GeNiPdSi [Pmc21, orthorhombic], (010) facet, 11.9 Å thick layer
functional: DFT-PBEsol
density of states within about 0.2 eV of the Fermi level: 0.444 states/eV per atom

wurtzite AlN [P63mc, hexagonal], (10-10) facet, 10.9 Å thick layer
functional: MEAM (force field)
surface energy: 1.61 J/m2

Ru2CoNi [Pmmm]
functional: DFT-PBE
density of states within about 0.2 eV of the Fermi level: 1.222 states/eV per atom
mean Fermi velocity: 3.647 10⁵ m/s
spin polarisation near the Fermi level: -8.07 %
largest spin moment on one atom: 1.024 μB

CNNb2 [Amm2, orthorhombic]
functional: DFT-PBE
formation energy: -0.72 eV/atom

AgAl3 intermetallic [Cmmm, orthorhombic]
functional: DFT (LDA)
density of states within about 0.4 eV of the Fermi level: 0.357 states/eV per atom

Cd3Ga2GeO8 [Cm, monoclinic]
functional: HSE06@PBE
calculated band gap: 2.01 eV

Bi2GeS2Te2 [R3m, rhombohedral]
functional: rev-vdW-DF2
formation energy: -0.29 eV/atom

CdClCs2F3 [Immm, orthorhombic]
functional: DFT-PBE
volume: 26.1 Å³/atom

BiSbSnTe4 [R3m, rhombohedral], 2D sheet, N = 2 layers
functional: DFT (r2SCAN)
remark: doubtful
ionization energy: 4.81 eV

hexagonal close-packed Al, substitutional In, 1.39% In-doped
functional: DFT (r2SCAN)
remark: doubtful: the k-mesh, or the interpolation on it, may be too coarse
lattice constant a: 2.832 Å
lattice constant c: 4.670 Å
mean distance from the doped site to its 12 nearest neighbours: 2.925 Å
change in volume per atom: 1.365 %

chalcopyrite AgGaSe2 [I-42d, tetragonal], As on the Se site, substituted fraction x = 1/16
functional: DFT-PBE
substitution energy: 1.34 eV

Cr2O5 (chromium oxide) [Pmmn, orthorhombic], 2D sheet, N = 2 layers
functional: rev-vdW-DF2
remark: doubtful
cleavage energy: 0.27 J/m2

AlAsIn2P2 [P3m1, trigonal]
functional: DFT-PBE
remark: without LO-TO splitting
highest zone-center phonon frequency: 409 cm-1

Pt4SSe7, vanadium on the Pt site (site 1 of 3) in a sheet, substituted fraction x = 1/8
functional: r2SCAN+rVV10
net spin moment of the cell: 1 μB
largest spin moment on one atom: 1.117 μB

SnPbTe2 (tin lead telluride) [P4/nmm, tetragonal]
functional: PW91
calculated widest gap near the Fermi level: 0.265 eV
calculated gap between filled and empty levels: 0.265 eV

FeSb2 (iron antimonide) [Pnnm, orthorhombic], (010) facet, 16.1 Å thick layer
functional: DFT-PBEsol
remark: doubtful
density of states within about 0.2 eV of the Fermi level: 0.639 states/eV per atom

Cd2MnS3 (cadmium manganese sulfide) [Imm2, orthorhombic], (010) facet, 6.0 Å thick layer
functional: DFT-PBEsol
mean distance to the nearest neighbour: 2.406 Å
distance between the film's outermost nuclei: 4.150 Å
shortest distance between two atoms: 2.376 Å

Se5Te7 [P1, triclinic]
functional: r2SCAN+D3(BJ)-ATM
remark: doubtful: it relaxed to a cell whose proportions differ from the given one's by over 8%
volume: 31.8 Å³/atom

Ge2Si2TiW [C2, monoclinic], (100) facet, 8.3 Å thick layer
functional: DFT-PBEsol
density of states within about 0.2 eV of the Fermi level: 0.558 states/eV per atom

CSi3Sn2 [P3m1, trigonal], In on the Si site (next to 1 Si and 3 Sn), substituted fraction x = 1/12
functional: DFT (r2SCAN)
substitution energy: 0.69 eV

MnP-type PdSi [Pnma, orthorhombic]
functional: DFT-PBEsol
lattice constant a: 5.545 Å
lattice constant b: 3.452 Å
lattice constant c: 6.077 Å
density: 7.680 g/cm³
mean distance to the nearest neighbour: 2.430 Å
shortest distance between two atoms: 2.430 Å
measured: a = 5.65, b = 3.4, c = 6.15 Å (powder, X-ray diffraction, on the paper's own axes), density = 7.69 g/cm³

Al3GaSeTe3 [Immm, orthorhombic]
functional: WC
formation energy: -0.34 eV/atom

Ga3P2As [I-4m2], (100) surface, 7.7 Å film
functional: DFT (r2SCAN)
calculated smallest direct gap: 1.911 eV

θ-CuGa2 [P4/mmm], (001) surface, 17.3 Å film
functional: DFT (LDA)
density of states within about 0.2 eV of the Fermi level: 0.365 states/eV per atom

BiFe2AlO6 [R3]
functional: DFT-PBE
largest spin moment on one atom: 3.490 μB

hcp Cu, (0001) facet, 4.1 Å thick layer
functional: DFT (r2SCAN)
surface energy: 1.53 J/m2
measured: Cu (Fm-3m): mean surface energy = 1.72 J/m² (at melting point)

CaISbSr [P4/mmm, tetragonal], (110) facet, 13.2 Å thick layer
functional: HSE06+D4
calculated smallest direct gap: 0.897 eV

2H beta-GaSe, 2D sheet, N = 2 layers
functional: MS2
electron affinity: 3.77 eV
measured: GaSe (phase not stated): electron affinity = 3.35 eV

BiS4SbSn, 2D sheet
functional: DFT-PBEsol
remark: doubtful
electron affinity: 5.29 eV

Ca2TiRuO6 (calcium titanium ruthenium oxide) [P4/mmm, tetragonal]
functional: SevenNet-l3i5 (machine-learned potential)
shear modulus (Hill average): 73.54 GPa
Young's modulus (Hill average): 193.8 GPa
elastic constant C11: 277.8 GPa
elastic constant C12: 149.0 GPa
elastic constant C13: 120.7 GPa
elastic constant C33: 264.5 GPa

NbO2 [P63/mmc], sheet, 1 layer
functional: PBE+D3(BJ)
density of states within about 0.2 eV of the Fermi level: 0.776 states/eV per atom

RbTlTe [Pnma], (010) surface, 5.1 Å film
functional: HSE06@PBE
calculated smallest direct gap: 1.950 eV